Task: estimate the DFT (PBEsol) result for tetragonal Al4PAs2Sb (I-42m).
Answer: mean electron mass 0.23 electron masses

In experiments on unstrained Zr2Ni2Sn (P4/mbm), the volume is 17.05 Å³/atom (diffraction).
Q: What does SevenNet-l3i5 (machine-learned potential) give for orthorhombic Zr2Ni2Sn (Cmmm) (-0.75% (010) biaxial strain)?
A: The volume is 17.6 Å³ per atom.

Task: estimate the DFT (PBEsol) result for cubic CaAlAg4 (F-43m).
Answer: volume 19.2 Å³ per atom

Q: What does HSEsol give for cubic LaAl (Pm-3m)?
A: The volume is 26.7 Å³ per atom.

Task: estimate the DFT (r2SCAN) result for trigonal Hf3C2 (P-3m1) (remark: without LO-TO splitting).
Answer: top optical phonon 589 cm⁻¹

Task: estimate the hybrid DFT (HSE06) result for tetragonal AgCd2GaTe4 (I-42m) (+1% equibiaxial strain in (001), other strain components zero).
Answer: mean distance to the nearest neighbour 2.729 Å, shortest distance from Ag to its first shell of neighbours 2.848 Å and longest distance from Ag to its first shell of neighbours 2.848 Å

Q: What does DFT (r2SCAN) give for hexagonal Y3PdAl5 (P-62m)?
A: The energy of formation is -0.73 eV per atom.

Q: What does DFT (PBEsol) give for TiZrNi2 (Amm2)?
A: The density of states within about 0.2 eV of the Fermi level is 0.738 states/eV per atom, the mean Fermi velocity is 2.480 10⁵ m/s, the Drude plasma energy (mean over directions) is 3.289 eV and the resistivity times mean free path, ρλ (mean over directions) is 15.38 10⁻¹⁶ Ω m².

Task: estimate the hybrid DFT (HSE06) result for rhombohedral Sc2InO (R-3m).
Answer: density of states within about 0.2 eV of the Fermi level 0.233 states/eV per atom, mean Fermi velocity 6.205 10⁵ m/s, shear modulus (Hill average) 75.03 GPa, Young's modulus (Hill average) 182.8 GPa, elastic constant C11 214.1 GPa and elastic constant C12 51.61 GPa

Q: What does MACE-MPA-0 (machine-learned potential) give for GeSi7C2 (R3m) (at 6 GPa) (remark: without LO-TO splitting)?
A: The top optical phonon is 675 cm⁻¹.

Q: What does DFT (r2SCAN) give for monoclinic SrAl2O4 (C2) (-1.5% (010) biaxial strain) (remark: without LO-TO splitting)?
A: The top optical phonon is 932 cm⁻¹.

Task: estimate the N12 result for tetragonal Mg4CuAl (I422).
Answer: volume 19.1 Å³ per atom

Task: estimate the DFT (PBEsol) result for rhombohedral CdZnSSe (R3m).
Answer: lowest optical phonon at the zone centre (negative if imaginary) 47.59 cm⁻¹, mean lattice thermal conductivity at 300 K 10.36 W/(m K), lattice thermal conductivity across the c axis at 300 K 10.65 W/(m K), lattice thermal conductivity along the c axis at 300 K 9.789 W/(m K) and mean lattice thermal conductivity at 300 K with a single isotope of each element 10.78 W/(m K)

Q: What does DFT (r2SCAN) give for cubic RuCu7 (Fm-3m)?
A: The volume is 11.8 Å³ per atom.

Q: What does DFT (r2SCAN) give for monoclinic GaAlSSe2 (Cc) (-3% (001) biaxial strain)?
A: The calculated band gap is 2.76 eV.

Q: What does DFT (r2SCAN) give for ScInGa2N4 (R-3m) (+2.4% biaxial strain in the (0001) plane)?
A: The calculated smallest direct gap is 1.925 eV.

Task: estimate the optB88-vdW result for orthorhombic LaMg (Imma).
Answer: density of states within about 0.2 eV of the Fermi level 0.864 states/eV per atom and mean Fermi velocity 3.566 10⁵ m/s

Q: What does PBEsol+SOC give for rhombohedral Y2CrN (R-3m) (+1.5% (0001) biaxial strain)?
A: The density of states within about 0.2 eV of the Fermi level is 0.965 states/eV per atom, the largest spin moment on one atom is 3.775 μB and the largest orbital moment on one atom, in size is 0.024 μB.

Q: What does EAM (force field) give for cubic Mg2NiCu (Fm-3m)?
A: The volume is 16.9 Å³ per atom.

Q: What does PET-OMat-S (machine-learned potential) give for Rh3CoGa2 (P-3m1)?
A: The volume is 13.6 Å³ per atom.

Task: estimate the r²SCAN+D3(BJ)-ATM result for orthorhombic Li3Zr3PdPt2Ga3 (Imm2) (remark: doubtful).
Answer: hole mass (harmonic mean over directions) 0.780 m_e

Q: What does DFT (PBEsol) give for BaCdBiF (P4/nmm) (remark: without LO-TO splitting)?
A: The top optical phonon is 208 cm⁻¹.

Task: estimate the r²SCAN+D3(BJ)-ATM result for monoclinic Cd3HgSe2STe (Cm).
Answer: hole mass (harmonic mean over directions) 0.189 m_e and energy of mixing from Cd3HgSe3Te and Cd3HgS3Te in the Cm structure 0.455 meV/atom

Q: What does DFT (LDA) give for monoclinic Bi2SSeTe (P2_1/m)?
A: The volume is 28.9 Å³ per atom.

Experimentally, TaTe2 (C2/m) has a volume of 26.32 Å³/atom (diffraction).
Q: What does vdW-DF2 give for 1T-TaTe2 (P-3m1)?
A: The volume is 31.7 Å³ per atom.

Task: estimate the HSE06+BSE result for monoclinic Rb4HClBr2 (P2/m) (-1% strain applied along the [001] axis).
Answer: binding energy of the lowest direct exciton 1.398 eV, energy of the lowest bright exciton 3.322 eV and refractive index at 589 nm with excitons 1.844

Task: estimate the DFT (r2SCAN) result for hexagonal Mo3Rh2Ni (P-6m2).
Answer: energy of formation 0.02 eV per atom

Q: What does DFT (PBEsol) give for AlPO4 (P21) (+1.2% biaxial strain in the (001) plane) (remark: without LO-TO splitting)?
A: The top optical phonon is 1243 cm⁻¹.

Q: What does DFT (PBEsol) give for CsNa2P (Pmmn) (remark: without LO-TO splitting)?
A: The top optical phonon is 225 cm⁻¹.

Q: What does DFT (r2SCAN) give for rhombohedral CuSiO3 (R-3) (remark: without LO-TO splitting)?
A: The top optical phonon is 763 cm⁻¹.

Task: estimate the hybrid DFT (HSE06) result for monoclinic MgZnCd2STe3 (Pm).
Answer: density 4.956 g/cm³, mean distance to the nearest neighbour 2.609 Å, lattice constant a 7.611 Å, lattice constant b 4.431 Å, lattice constant c 7.680 Å and β of the conventional cell 109.3 °

Q: What does DFT (r2SCAN) give for monoclinic CuAg2C3N3S3 (Cm)?
A: The energy of formation is 0.17 eV per atom.